When fcc Ir in Fm-3m is calculated with SCAN, the density of states within about 0.2 eV of the Fermi level is 0.769 states/eV per atom, the mean Fermi velocity is 8.996 10⁵ m/s, the shear modulus (Hill average) is 270.8 GPa, the Young's modulus (Hill average) is 664.8 GPa, the elastic constant C11 is 715.2 GPa and the elastic constant C12 is 251.9 GPa. In experiments on it, the shear modulus is 209 GPa (fcc), the Young's modulus is 538 GPa (fcc), the C11 is 580 GPa (fcc, 298 K) and the C12 is 242 GPa (single crystal, 300 K).

We ran PBEsol on BaPbNb2O6 in P4/mmm (at 10 GPa) and found that its density of states within about 0.2 eV of the Fermi level is 0.276 states/eV per atom.

When Zn₃PAs in Cmme, #67 (P = 4 GPa) is calculated with optB88-vdW, the density of states within about 0.2 eV of the Fermi level is 0.178 states/eV per atom.

We ran r2SCAN+rVV10 on Pt₃IrAl₄ in R3, #146 (-2% [0001] uniaxial strain) and found that its density of states within about 0.2 eV of the Fermi level is 0.408 states/eV per atom, its energy relative to the unstrained cell is 3.784 meV/atom and its uniaxial stress, positive in tension is -4.247 GPa.

When CaF2-type cobalt disilicide (-2% [111] uniaxial strain) is calculated with PBEsol, the density of states within about 0.2 eV of the Fermi level is 0.336 states/eV per atom, the mean Fermi velocity is 7.493 10⁵ m/s, the energy relative to the unstrained cell is 4.495 meV/atom and the uniaxial stress, positive in tension is -5.513 GPa.

When ScTaSbP in P6̄m2, #187 (-1.2% [11̄00] uniaxial strain) is calculated with PBE, the density of states within about 0.2 eV of the Fermi level is 0.390 states/eV per atom.

When V₆AlSb in Pm3̄, #200 (fixed V₆AlAs cell) is calculated with LDA, the density of states within about 0.2 eV of the Fermi level is 1.493 states/eV per atom and the largest spin moment on one atom is 0.000 μB.

When ZrTiSi₂ in Pmmn, #59 (fixed ZrTiGe₂ cell) is calculated with PBEsol, the density of states within about 0.2 eV of the Fermi level is 0.449 states/eV per atom.

We ran revPBE on zirconium nitride (ZrN) in Fm3̄m, #225 (fixed NbN cell) and found that its density of states within about 0.2 eV of the Fermi level is 0.300 states/eV per atom and its mean Fermi velocity is 10.97 10⁵ m/s.

When Ag₂CuIn in P3m1, #156 (P = 5 GPa) is calculated with LDA, the density of states within about 0.2 eV of the Fermi level is 0.257 states/eV per atom.

We ran PBEsol on TiFePt3Ni3 in P-4m2 and found that its density of states within about 0.2 eV of the Fermi level is 0.558 states/eV per atom, its spin polarisation near the Fermi level is -63.12 % and its largest spin moment on one atom is 3.176 μB.

When MnAl₂B₆ in R3̄m, #166 is calculated with r²SCAN, the density of states within about 0.2 eV of the Fermi level is 0.225 states/eV per atom, the spin polarisation near the Fermi level is -6.09 % and the largest spin moment on one atom is 3.044 μB.

When NiZn in R3̄m, #166 (optimized from the CuPt prototype) is calculated with PBE, the density of states within about 0.2 eV of the Fermi level is 0.768 states/eV per atom, the mean Fermi velocity is 4.173 10⁵ m/s and the energy relative to the CsCl type structure is 98.71 meV/atom.

We ran PBE on CoPtSi₂ in P2₁, #4 (fixed CoNiSi₂ cell) and found that its density of states within about 0.2 eV of the Fermi level is 0.347 states/eV per atom.

We ran WC on half-Heusler MgAuSn and found that its density of states within about 0.2 eV of the Fermi level is 0.340 states/eV per atom and its mean Fermi velocity is 10.06 10⁵ m/s.

When GaBAsSb in Pmm2, #25 is calculated with PBEsol, the density of states within about 0.2 eV of the Fermi level is 0.059 states/eV per atom.